First-principles data

- monoclinic NaCuO2 (sodium cuprate(III)) (C2/m, no. 12): r²SCAN+U+rVV10 volume 11.1 Å³/atom; vs experiment: volume = 11.44 Å³/atom (diffraction)
- tetragonal Be32Pt16Ni15 (I4mm, no. 107), no spin: r2SCAN meta-GGA volume 10.2 Å³/atom
- hexagonal Mo2Te3S (P-6m2, no. 187): r²SCAN+rVV10 volume 23.5 Å³/atom
- Nb11WB12 (Pm): r2SCAN meta-GGA volume 11.3 Å³/atom